r2SCAN+U fit to orders run on Sr2Ni2O5 in Pbam finished: spin-wave bandwidth (total-energy mapping method) = 727 meV, θ_CW (fit to energies of magnetic configurations) = 729 K, mean-field estimate of the Curie point from J_ij fitted to spin-configuration energies = 729 K, spin-wave stiffness D from energy mapping = 714 meV Å²
hybrid DFT (HSE06) run on Ra4AcThMo2O12 in P2/m finished: B = 129 GPa, HSE06 shear modulus G = 52 GPa, Young's modulus E from the HSE06 hybrid functional = 137 GPa
DFT (r2SCAN) run on FLa in No. 14 finished: formation energy from the elements = -2.96 eV atom⁻¹
DFT (r2SCAN) run on Bi3Ca3Rh in No. 31 finished: volume per atom = 28.9 Å³/atom
DFT (r2SCAN) run on Fe3SiTi2 in No. 194 finished: volume per atom = 12.9 Å³/atom
the learned potential PET-OMATPES, at its own relaxed structure and not DFT's run on GaGd3O6 in No. 12 finished: equilibrium volume predicted by a machine-learned interatomic potential = 15.59 Å³/atom, formation energy from a machine learning potential at its own optimized geometries = -3.186 eV atom⁻¹, formation energy with respect to competing phases, with relaxations and energies from the same ML interatomic potential = 168 meV atom⁻¹ [observed: GaGd3O6 (Cmc21): volume = 13.90 Å³/atom (293 K, diffraction)]
DFT (r2SCAN) run on CCuGe in No. 5 finished: net magnetic moment μ = 0.00 μB per atom
DFT (r2SCAN) run on Cu6In in No. 156 finished: volumetric mass density = 9.11 g/cm^3, E_hull (compound itself excluded from the hull) = 19 meV atom⁻¹, E_coh = 3.68 eV atom⁻¹, total DOS at the Fermi energy = 0.26 per eV per atom
DFT (r2SCAN) run on ordered Cs2Hg0.5Cd0.5As0.5P0.5 in No. 160 finished: formation energy from the elements = -0.44 eV atom⁻¹
DFT (r2SCAN) run on Fe7CoAlSn in R3m finished: maximum local moment m_max = 2.88 μB, spontaneous magnetization = 1.79 T, abs(P(E_F)) = 53 %, energetic preference for ferromagnetism over the lowest-lying alternative ordering = 34 meV per magnetic atom
r2SCAN+rVV10 run on O5TiY2 in No. 11 finished: net magnetic moment μ = 0.00 μB per atom
r2SCAN+rVV10 run on ClN2S3 in No. 61 finished: volumetric mass density = 2.34 g/cm^3, E_hull (compound itself excluded from the hull) = 347 meV atom⁻¹, E_coh = 3.09 eV atom⁻¹